Calculated properties

[PET-OMat-S (machine-learned potential)] YPdAs (space group P-6m2) (remark: without LO-TO splitting): ω_max(Γ) = 231 cm-1
[DD-PBE0] wurtz-stannite Ag₂CdSiS₄, -1.2% isotropic strain within the (010) plane: theoretical lowest direct bandgap = 2.359 eV; vs experiment: unstrained Ag2CdSiS4 (Pmn21): band gap = 2.56 eV (powder, diffuse reflectance)
[PBEsol] B₄N₃P (space group Cm), -1% isotropic strain within the (001) plane: E(ε) − E(0) = 3.299 meV per atom, mean in-plane normal stress in the tension-positive convention = -7.261 GPa
[LDA] TiTaSb (space group I4/mmm), +5.4% shear strain between [001] and [110]: theoretical energy band gap = 0.00 eV
[r2SCAN] NbTa5C6 (space group P-3m1): theoretical energy band gap = 0.00 eV
[optB86b-vdW] LaSI (space group R3̄m): theoretical energy band gap = 2.48 eV
[r2SCAN] Ru2Rh (space group P63/mmc): average volume per atom = 13.6 Å³ per atom
[HSE06] stannite Cu2CdSiTe4 (space group I-42m), -1% uniaxial strain along [100]: lowest zone-center optical phonon frequency (negative if imaginary) = 44.77 cm-1